DFT results

Cs₄BiTaCl₁₂ (R3̄m), (0001) plane strained biaxially by -0.5% by PBE -> harmonic mean of the directional hole effective masses 3.255 m0, strain energy 0.063 meV/atom, average in-plane stress (tensile positive) -0.059 GPa
Sr₂OSe (R3̄m) by r2SCAN -> harmonic mean of the directional hole effective masses 0.579 m0
Cd2TeSe (P-4m2), -1.2% biaxial strain in the (110) plane by PBEsol -> harmonic mean of the directional hole effective masses 0.121 m0, strain energy 1.394 meV/atom, average in-plane stress (tensile positive) -0.519 GPa
CdSiCS (P3m1), -0.5% uniaxial strain along [0001] by PW91 -> harmonic mean of the directional hole effective masses 0.485 m0
ordered Sc₀.₅In₀.₅N (R3̄m) by WC -> harmonic mean of the directional hole effective masses 0.414 m0
SnSiO₃ (P2/c) by PBEsol -> harmonic mean of the directional hole effective masses 1.171 m0
γ-germanium nitride by PBE (remark: doubtful) -> harmonic mean of the directional hole effective masses 0.777 m0
ordered WS₀.₇₅Se₁.₂₅ (Pm) by r2SCAN+rVV10 -> harmonic mean of the directional hole effective masses 0.701 m0
NaLiB2O4 (I-4), -3.6% uniaxial strain along [110], other dimensions held by PBE+D3(BJ) (remark: doubtful: the cell isn't fully relaxed) -> harmonic mean of the directional hole effective masses 3.548 m0, strain energy 8.913 meV/atom, applied uniaxial stress (σ > 0 for tension) -9.540 GPa
BaSrIn₂O₅ (Cc), uniaxially strained by +1% along [100] by r2SCAN (remark: doubtful) -> harmonic mean of the directional hole effective masses 0.716 m0
Sr₂ScTaO₆ (P4/mmm) by PBE (remark: doubtful) -> harmonic mean of the directional hole effective masses 1.570 m0
ordered Sc₀.₆Ga₀.₄N (R3̄m) by WC -> harmonic mean of the directional hole effective masses 0.636 m0
Ge₃TiO₈ (C2/m), fixed Ge₃SiO₈ cell by LDA+U -> harmonic mean of the directional hole effective masses 1.312 m0
cubic cesium lead bromide by PBEsol -> harmonic mean of the directional hole effective masses 0.137 m0 [experiment: CsPbBr3 (Pnma): hole mass = 0.26 m_e (angle-resolved photoelectron spectroscopy)]
TaNbSe2S2I4, sheet, +0.75% uniaxial strain in its plane, at right angles to a shortest lattice vector by PBE (remark: doubtful) -> harmonic mean of the directional hole effective masses 1.448 m0
Sr₃ZrHfTiO₉ (Amm2), at 10 gigapascals by PBEsol -> harmonic mean of the directional hole effective masses 1.267 m0
YAl₅N₆ (P3̄m1), fixed YGa₅N₆ cell by LDA -> harmonic mean of the directional hole effective masses 0.451 m0
In3GaP4 (P-43m) by GLLB-SC -> harmonic mean of the directional hole effective masses 0.208 m0
Cd₄PTe₂Br (Pmm2), uniaxially strained by +0.8% along [100] by GLLB-SC -> harmonic mean of the directional hole effective masses 0.368 m0
InSe, sheet by LDA (remark: doubtful) -> harmonic mean of the directional hole effective masses 3.577 m0
matlockite (PbFCl) (P4/nmm), at 4 GPa by PBE -> harmonic mean of the directional hole effective masses 0.867 m0
famatinite Ga₀.₇₅Al₀.₂₅As, uniaxially strained by +3% along [100] by SCAN -> harmonic mean of the directional hole effective masses 0.127 m0
clinocervantite (antimony tetroxide) by GLLB-SC -> harmonic mean of the directional hole effective masses 1.673 m0
γ-HMnO₂ (P2₁/c), at 8 gigapascals by PBEsol (remark: doubtful: the gap is so narrow that the bands may be inverted) -> harmonic mean of the directional hole effective masses 1.101 m0
La2Y2Sc2O9 (P3m1) by PBE (remark: doubtful) -> harmonic mean of the directional hole effective masses 5.276 m0
lanthanum tantalate (LaTaO₄) (P4̄m2) by PBE -> harmonic mean of the directional hole effective masses 8.544 m0
germanium monosulfide (GeS), freestanding sheet by WC -> harmonic mean of the directional hole effective masses 0.191 m0
ordered Sn₀.₅Ge₂.₅N₄ (Pm) by PBE (remark: doubtful) -> harmonic mean of the directional hole effective masses 8.713 m0
Zn₆Se₅Te (R3) by PW91 -> harmonic mean of the directional hole effective masses 0.276 m0
Li₂TaNbO₆ (R3̄) by PBE -> harmonic mean of the directional hole effective masses 1.876 m0
Mg₃Zn₄S₂Se₅ (R3m), applied [11̄00]–[0001] shear of +1.12% by PBE -> harmonic mean of the directional hole effective masses 0.390 m0, strain energy 0.175 meV/atom, τ_shear 0.211 GPa
TiGeSi2N4O2 (P1) by PBE (remark: doubtful) -> harmonic mean of the directional hole effective masses 2.810 m0